Computed values

PBE+D3(BJ) run on CdCl2 (R-3m) finished: average volume per atom = 25 Å³/atom; vs experimental value: volume = 24.94 Å³/atom (diffraction)
MACE-MPA-0+D3(BJ) (machine-learned potential) run on In2TeSe (R3m) finished: average volume per atom = 33 Å³/atom
PET-OMAD-S (machine-learned potential) run on body-centered cubic sodium finished: average volume per atom = 36 Å³/atom; vs experimental value: volume = 39.49 Å³/atom (293 K, diffraction)
rigid-ion Morse (force field) run on MgZnSc4O8 (#216) finished: average volume per atom = 12 Å³/atom
SevenNet-l3i5 (machine-learned potential) run on delta-WN (P-6m2) finished: average volume per atom = 10 Å³/atom; vs experimental value: volume = 10.23 Å³/atom (diffraction)
rVV10 run on WMoSe4 (Pmma) finished: average volume per atom = 21 Å³/atom
optB88-vdW run on copper tungsten sulfide (#111) finished: average volume per atom = 22 Å³/atom
PBE+D3(BJ) run on InGaSe2 (R3m) finished: average volume per atom = 27 Å³/atom
PET-OMAD-S (machine-learned potential) run on chalcopyrite copper aluminum disulfide finished: average volume per atom = 18 Å³/atom; vs experimental value: volume = 18.38 Å³/atom (diffraction)
DFT (PBEsol) run on GeSn3Si2N8 (#6) finished: average volume per atom = 14 Å³/atom
EAM (force field) run on Cu3Pt (Pm-3m) finished: average volume per atom = 12 Å³/atom
PET-OMat-S+D3(BJ) (machine-learned potential) run on BiSbTe3 (#160) finished: average volume per atom = 33 Å³/atom
optB88-vdW run on ZrPtSe4 (#10) finished: average volume per atom = 24 Å³/atom
PW91 run on Zr2Si3Ge (Pm) finished: average volume per atom = 17 Å³/atom
r2SCAN meta-GGA run on MnNiTi2O6 (#146) (remark: not the ground state) finished: average volume per atom = 10 Å³/atom
DFT-LDA run on MoW2Sn6 (#21) finished: average volume per atom = 19 Å³/atom